Simulation summary

KTaS3 (Pnma) by DFT-HSE06 → calculated least direct gap 1.72 eV
BaBe2As2 (#139) by DFT-HSE06 → calculated least direct gap 0.81 eV
Lu2OSe2 (#11) by r²SCAN+rVV10 → calculated least direct gap 2.29 eV
AgAuF5 (#13) by DFT-r2SCAN → calculated least direct gap 0.81 eV
CoMnSe2 (P-3m1) by r²SCAN+rVV10 → calculated least direct gap 0.15 eV
Al2SiO2N2 (R3m) by DFT-HSE06 → calculated least direct gap 4.77 eV [experiment: Al2SiO2N2 (beta-sialon, P63/m): band gap 5.0 eV (ceramic)]
SiB2O5 (C2) by DFT-r2SCAN → calculated least direct gap 6.69 eV
BaZnSn2S6 (P1) by DFT-HSE06 → calculated least direct gap 2.85 eV
Na6O(SeO4)2 (#225) by DFT-HSE06 → calculated least direct gap 3.31 eV
ordered Cs0.5K0.5Sn (#15) by DFT-HSE06 → calculated least direct gap 1.40 eV
AlSiCN (#156) by DFT-HSE06 → calculated least direct gap 3.49 eV
Y2HfO5 (#9) by DFT-HSE06 → calculated least direct gap 4.74 eV, density 6.68 g/cm³
In4SnTeBr4 (#115) by HSEsol → calculated least direct gap 1.06 eV, density 5.49 g/cm³, energy above competing phases 37 meV/atom
BaMgZr2Se6 (#162) by DFT-HSE06 → calculated least direct gap 2.29 eV
Ba2SnBr3Cl3 (#62) by HSEsol → calculated least direct gap 4.44 eV, density 4.65 g/cm³, energy above competing phases 18 meV/atom
CrO2(OH) (#1) by DFT-HSE06 → calculated least direct gap 3.07 eV
PbHgTe2 (#62) by DFT-HSE06 → calculated least direct gap 1.44 eV
Be2MnO3 (Cmc21) by DFT-HSE06 → calculated least direct gap 5.29 eV
CsAuCl3 (P-1) by DFT-HSE06 → calculated least direct gap 1.00 eV
TlLaSe2 (Pmmn) by HSEsol → calculated least direct gap 2.24 eV, density 6.75 g/cm³, energy above competing phases 39 meV/atom
Al(OH)3 (#161) by r²SCAN+D4 → calculated least direct gap 6.44 eV
Bi3S4Br (C2/m) by DFT-HSE06 → calculated least direct gap 1.42 eV
Cs2ThF6 (#147) by DFT-HSE06 → calculated least direct gap 8.52 eV, density 4.80 g/cm³, energy above competing phases 49 meV/atom
CrVP2S6 (C2) by DFT-HSE06 → calculated least direct gap 2.23 eV